DFT results

Q: What does optB88-vdW give for a freestanding sheet of ZrSSe (in-plane εxx = εyy = +2%)?
A: The theoretical minimum direct band gap is 1.287 eV.

Task: estimate the DFT-LDA result for Al₂PSb (R3m, #160) (at a pressure of 4 GPa).
Answer: theoretical minimum direct band gap 0.486 eV

Q: What does HSE06@PBE give for RbH (rubidium hydride) (Fm3̄m, #225) (with the lattice vectors of KH)?
A: The theoretical minimum direct band gap is 3.680 eV.

Q: What does GW (G0W0 from PBE) give for TiO2-II (Pbcn) (+1.6% uniaxial strain along [001])?
A: The theoretical minimum direct band gap is 4.055 eV.
In experiments on unstrained TiO2 (anatase, I41/amd), the smallest direct gap is 3.5 eV.

Q: What does PBE+D3(BJ)-ATM give for K2SnCl6 (Fm-3m) (at 1 GPa)?
A: The theoretical minimum direct band gap is 2.248 eV.

Q: What does hybrid DFT (HSE06) give for Rb3Na2Br5 (I4/mmm) (+4.5% biaxial strain in the (001) plane)?
A: The theoretical minimum direct band gap is 4.821 eV.

Q: What does DFT-LDA give for Li₃PO₄ (lithium phosphate) (Pmn2₁, #31) (with the lattice vectors of Li₃VO₄)?
A: The theoretical minimum direct band gap is 5.751 eV.
When unstrained Li3PO4 (Pnma) is measured, the optical gap is 8.16 eV (single crystal, 293 K, optical absorption edge at K = 100 cm-1).

Task: estimate the HSE03 result for LiI (lithium iodide) (P6₃mc, #186).
Answer: theoretical minimum direct band gap 5.261 eV
Experimentally, LiI (P63mc) has an optical gap of 6.12 eV (film, exciton spectrum).

Q: What does HSE06@PBE give for a freestanding sheet of InS (indium monosulfide) (with the lattice vectors of InSe)?
A: The theoretical minimum direct band gap is 2.087 eV.

Q: What does DFT (PBEsol) give for SnSi₃O₈ (Pmmm, #47)?
A: The theoretical minimum direct band gap is 3.038 eV.

Task: estimate the hybrid DFT (HSE06) result for rhombohedral BaTiO3 (R3m) (+2% uniaxial strain along [0001], other dimensions held).
Answer: theoretical minimum direct band gap 4.689 eV
As measured, unstrained BaTiO3 (tetragonal, P4mm) has a smallest direct gap of 3.13 eV (single crystal, 298 K, from k^2 extrapolation, optical absorption edge).

Task: estimate the hybrid DFT (HSE06) result for a sheet of NbReS4 (remark: doubtful: the gap is so narrow that the bands may be crossed or inverted).
Answer: theoretical minimum direct band gap 0.032 eV